LaPt2Ge2 [I4/mmm] (at 8 GPa) was studied in PET-OMat-S (machine-learned potential), where its atomic volume equals 18.7 Å^3/atom. Cd₂CaN₂ [#139] was studied in PBEsol, where its near-Fermi-level density of states (DOS, window half-width ≈ 0.2 eV) equals 0.442 states/eV per atom. Within PBE+U, Li2NiW2O8 [P-1] is found to have a cell length a of 5.031 angstrom, a unit cell dimension b of 5.671 angstrom and a unit-cell edge length c of 5.882 angstrom. Experimentally, it has a = 4.903, b = 5.597, c = 5.836 Å (powder XRD, on the paper's own axes). Within rigid-ion Morse (force field), ordered SrTi₀.₅Zr₀.₅O₃ [#123] (at p = 2 GPa) is found to have an atomic volume of 13.1 Å^3/atom. BaPbSn₂Se₆ [#123] was studied in HSEsol, where its theoretical electronic band gap equals 0.00 eV. Heusler Li₂NaSb was studied in PBEsol0, where its theoretical minimum direct band gap equals 3.547 eV. layered hexagonal AlN (at p = 10 GPa) was studied in PBEsol, where its ρ_calc equals 3.609 g/cm3, its average nearest-neighbour interatomic distance equals 1.888 angstrom and its closest interatomic contact involving aluminum equals 1.888 angstrom. Experimentally, AlN (P63mc) at ambient pressure has a density of 3.25 g/cm³ (ceramic). CdSnN2 [P-4m2] was studied in PET-OMat-S (machine-learned potential), where its Voigt–Reuss–Hill shear modulus equals 51.03 GPa, its isotropic Young's modulus in the Voigt–Reuss–Hill (VRH) scheme equals 133.6 GPa, its second-order elastic constant C11 equals 206.0 GPa, its second-order elastic constant C12 equals 47.57 GPa, its second-order elastic constant C13 equals 94.23 GPa and its second-order elastic constant C33 equals 167.9 GPa. Within PBEsol, GeSnO₃ [#221] is found to have a theoretical minimum direct band gap of 2.395 eV. Within HSE06@PBE, ordered YTa₀.₅Nb₀.₅O₄ [#71] is found to have a theoretical electronic band gap of 4.41 eV. Within r2SCAN, TlCuZrN₂ [#115] is found to have an enthalpy of formation of -0.38 eV/atom. TiMoSe₄ [#164] was studied in PET-MAD-S 1.6 (machine-learned potential) (remark: doubtful: it includes the strain energy of another functional's geometry), where its enthalpy of formation equals -0.93 eV/atom. Within r2SCAN, BaCdAsF [P4/nmm] is found to have a me* of 0.26 m0. Within LDA, ScGa₂AlO₆ [#8] ((001)-plane biaxial strain: +4.5%, cell clamped out of plane) is found to have an average nearest-neighbour interatomic distance of 1.888 angstrom, a shortest bond length from Al to its first coordination sphere of 1.933 angstrom and a first-shell Al bond distance (max.) of 2.110 angstrom. ZnSiO3 [R32] (+2% biaxial strain in the (0001) plane) was studied in PBEsol, where its atomic volume equals 9.2 Å^3/atom. When unstrained ZnSiO3 (C2/c) is measured, the volume is 11.05 Å³/atom (diffraction). ordered Hf₀.₂₅Ti₀.₇₅Si [#6] was studied in PW91, where its atomic volume equals 15.6 Å^3/atom. Within PBE+D3(BJ), NbWMo₂Se₈ [#25] (+0.8% biaxial strain parallel to (010)) is found to have a first-shell Mo bond distance (max.) of 2.540 angstrom and a lattice strain Δd/d0 of the (010) planes of -0.302 %. Within PBEsol, Sc₂YGaSiO₈ [#8] is found to have a ⟨dNN⟩ (Y site, 6-fold coordination) of 2.242 angstrom. Within PBEsol, VCo₂NiSi₂ [#11] (-1% strain applied along the [001] axis) is found to have a near-Fermi-level density of states (DOS, window half-width ≈ 0.4 eV) of 0.872 states/eV per atom, a total energy per atom referenced to zero strain of 0.877 meV/atom and a uniaxial stress (+ tensile, − compressive) of -2.389 GPa. Within rev-vdW-DF2, ordered GeSe₀.₅S₀.₅ [#26] (+2.4% biaxial strain parallel to (001)) is found to have an atomic volume of 23.1 Å^3/atom. ordered Ba₀.₅Sr₀.₅Ni₂ [#62] was studied in PBE, where its largest atomic spin magnetic moment equals 0.000 Bohr magnetons. Within PBE, Sr₂MgWO₆ [#127] (remark: doubtful) is found to have an enthalpy of formation of -2.60 eV/atom. Within SevenNet-l3i5 (machine-learned potential), Zr₂TiSiO₈ [#65] is found to have an enthalpy of formation of -2.95 eV/atom. Within PBE, BaCaCr2O6 [P4/mmm] (remark: not the ground state) is found to have a theoretical electronic band gap of 0.00 eV. Within LDA, Mo4S3Te5 [Pm] (remark: doubtful: it includes the strain energy of another functional's geometry) is found to have an enthalpy of formation of -0.55 eV/atom. Within LDA, Ru2Cu3Al3 [P-6m2] is found to have an atomic volume of 13.8 Å^3/atom. Within PBEsol, CaTiO3 [P4mm] is found to have a frequency of the lowest Γ-point optical mode (negative values denote imaginary frequencies) of 134.4 1/cm, an average high-frequency dielectric constant of 5.551, a n_avg (long-wavelength limit, mean over directions) of 2.356 and a birefringence Δn (ne − no) of -0.131. Experimentally, CaTiO3 (Pnma) has an electronic permittivity of 6 (from n squared) and a refractive index of 2.35 (average over directions). Experimentally, CaTiO3 (perovskite, Pnma) has a size of the birefringence of 0.017 (at 589 nm). Within PBEsol, α-CsCl (+1.5% biaxial strain parallel to (001)) is found to have a total energy per atom referenced to zero strain of 1.731 meV/atom and a ⟨σ∥⟩ (tension positive) of 0.608 GPa. Within PW91, Mn₄N [#221] (remark: doubtful) is found to have a DOS(EF) of 1.152 states/eV per atom, an electron spin polarization in an energy window around EF of 61.41 % and a largest atomic spin magnetic moment of 3.110 Bohr magnetons. Experimentally, Mn4N (Pm-3m) has an ordered moment of 3.85 μB (ε, for Mn, 77 K, corner site Mn I (0,0,0), neutron diffraction). A free-standing 2D crystal of GaP was studied in PET-OMat-S (machine-learned potential) (remark: without LO-TO splitting), where its highest phonon wavenumber at q = 0 (without LO–TO splitting) equals 426 1/cm. Y₂InN₃ [#164] (-1% strain applied along the [0001] axis) was studied in LDA, where its total energy per atom referenced to zero strain equals 1.284 meV/atom and its uniaxial stress (+ tensile, − compressive) equals -2.915 GPa. Within PBEsol, LuAgV4O12 [P-1] (+0.5% biaxial strain in the (001) plane) is found to have a total energy per atom referenced to zero strain of 0.207 meV/atom and a ⟨σ∥⟩ (tension positive) of 0.449 GPa.